Computed values

## Ga2 Pt1 Si1 Sr1 (space group I4mm), under an applied pressure of 10 GPa
DFT (r2SCAN) results
mean atomic volume: 18.0 Å³ per atom

## Cr5Ga2C3 (space group R-3m), at 12 GPa
PET-OMat-S (machine-learned potential) results
mean atomic volume: 10.1 Å³ per atom

## Au3 Co3 Fe1 (space group Cm)
MACE-MPA-0 (machine-learned potential) results
mean atomic volume: 14.5 Å³ per atom

## Cd1 O10 V4 (space group Amm2)
hybrid DFT (HSE06) results
mean atomic volume: 14.8 Å³ per atom

## Ni3 Pt5 (space group R-3m)
DFT (r2SCAN) results
mean atomic volume: 14.0 Å³ per atom

## Pu1 Si3 (space group P4/mmm)
DFT-PBEsol results
mean atomic volume: 15.7 Å³ per atom

## Cu3 In4 Ni5 (space group P3m1), under an applied pressure of 4 GPa
CHGNet 0.3.0 (machine-learned potential) results
mean atomic volume: 14.0 Å³ per atom

## Bi8 Te3 (space group R-3m), under an applied pressure of 2 GPa
BEEF-vdW results
mean atomic volume: 35.6 Å³ per atom

## Cd1 Mn3 Se2 Te2 (space group R3m)
DFT-PBEsol results
remark: not the ground state
mean atomic volume: 28.2 Å³ per atom

## Sc4PtPd2Zn (space group R-3m)
hybrid DFT (HSE06) results
mean atomic volume: 18.1 Å³ per atom

## C5H9NO3S (space group P1), at 3 GPa
r2SCAN+D3(BJ) results
mean atomic volume: 7.9 Å³ per atom
expt.: C5H9NO3S (P1) at ambient pressure: volume 9.70 Å³/atom (298 K, diffraction)

## As1 Ir1 O4 (space group C2/c)
DFT (r2SCAN) results
mean atomic volume: 11.9 Å³ per atom

## KGdRu2O6 (space group P4/mmm)
DFT-PBEsol results
mean atomic volume: 11.7 Å³ per atom

## Cu3 O6 Sc1 (space group Cmmm)
DFT-PBEsol results
mean atomic volume: 10.1 Å³ per atom

## Ga3 In1 Se4 (space group R3m)
rev-vdW-DF2 results
mean atomic volume: 26.2 Å³ per atom

## scandium antimonide (space group P4/mmm)
hybrid DFT (HSE06) results
remark: doubtful: it relaxed to a cell whose proportions differ from the given one's by over 8%
mean atomic volume: 23.6 Å³ per atom
expt.: ScSb (Fm-3m): volume 24.87 Å³/atom (diffraction)